[r²SCAN+SOC] Al4Ta2Zr [I4/mmm]: cell volume per atom = 17.4 A^3/atom
[r²SCAN+D3(BJ)] Sb2SeTe2 [C2/m]: cell volume per atom = 30.9 A^3/atom; vs measured: Sb2SeTe2 (R-3m): volume = 30.32 Å³/atom (302 K, diffraction)
[DFT-PBEsol] Pd5Ti2 [C2/c]: cell volume per atom = 14.8 A^3/atom
[DFT-PBEsol] GaCuMg4 [C2/c]: cell volume per atom = 19.2 A^3/atom
[rev-vdW-DF2] Ga2AlS3 [Cm]: cell volume per atom = 21.9 A^3/atom
[DFT-HSE06] CsRbI2Cl12 [R-3m]: cell volume per atom = 34.2 A^3/atom
[DFT-PBEsol] Cd2BeSeTe2 [I-4m2]: cell volume per atom = 27.8 A^3/atom
[DFT-PBEsol] SnCu2Te3 [Imm2]: cell volume per atom = 28.0 A^3/atom
[DFT-PBEsol] BiCoY6Sb [P-6]: cell volume per atom = 26.2 A^3/atom
[DFT-PBEsol] Ti4H3F5 [P-43m]: cell volume per atom = 9.5 A^3/atom
[DFT-HSE06] VSr2N3 [C2/c]: cell volume per atom = 16.0 A^3/atom
[rVV10] ordered In0.5Ga0.5Ag3 [P4/mmm]: cell volume per atom = 18.7 A^3/atom
[DFT-r2SCAN] ordered BaSe0.8Te0.2 [Immm]: cell volume per atom = 38.2 A^3/atom
[rVV10] WNb2SeS5 [Cm]: cell volume per atom = 20.4 A^3/atom
[BEEF-vdW] HfV2SnS8 [Pm] (remark: doubtful: it relaxed to a cell whose proportions differ from the given one's by over 8%): cell volume per atom = 22.2 A^3/atom
[SevenNet-l3i5+D3(BJ) (machine-learned potential)] In2TeS5 [P1]: cell volume per atom = 27.3 A^3/atom
[PET-OMAD-S (machine-learned potential)] Cd2HgS3 [P3m1]: cell volume per atom = 24.9 A^3/atom
[DFT (LDA)] InCo2Mn [Fm-3m]: cell volume per atom = 12.3 A^3/atom
[DFT-PBEsol] U2SbN2 [I4/mmm]: cell volume per atom = 17.6 A^3/atom; vs measured: volume = 18.70 Å³/atom (diffraction)
[DFT (LDA)] CdLiRb2F6 [Fm-3m]: cell volume per atom = 13.7 A^3/atom
[MACE-MPA-0 (machine-learned potential)] Nb2B [Pnnm]: cell volume per atom = 14.6 A^3/atom
[PET-OMat-S (machine-learned potential)] Co6TiSi4 [P-6m2]: cell volume per atom = 11.7 A^3/atom
[DFT-r2SCAN] Al2FeMn3B4 [Cm] (remark: doubtful): cell volume per atom = 9.1 A^3/atom
[PET-OMAD-S (machine-learned potential)] Pt6ScMg8 [R-3]: cell volume per atom = 18.5 A^3/atom
[PET-MAD-S 1.6 (machine-learned potential)] RaLi2GeTeSe3 [Cm]: cell volume per atom = 29.0 A^3/atom
[PET-OMat-S (machine-learned potential)] Ba2V2Ni2AsP3 [C2]: cell volume per atom = 20.0 A^3/atom
[MACE-MPA-0+D3(BJ) (machine-learned potential)] silver metaborate [C2/c]: cell volume per atom = 12.4 A^3/atom
[DFT-r2SCAN] Ni3Pd2PtMnFe [Pm]: cell volume per atom = 13.1 A^3/atom
[MACE-MPA-0 (machine-learned potential)] Rh2Au2Ge2Se7S [Cm]: cell volume per atom = 21.8 A^3/atom
[PET-OMat-S (machine-learned potential)] CdTlSbCl6 [P312]: cell volume per atom = 33.2 A^3/atom
[SevenNet-l3i5 (machine-learned potential)] Na3HCl2 [P-3m1]: cell volume per atom = 20.8 A^3/atom
[DFT-PBEsol] La2FeCoCGe2 [Cm]: cell volume per atom = 17.7 A^3/atom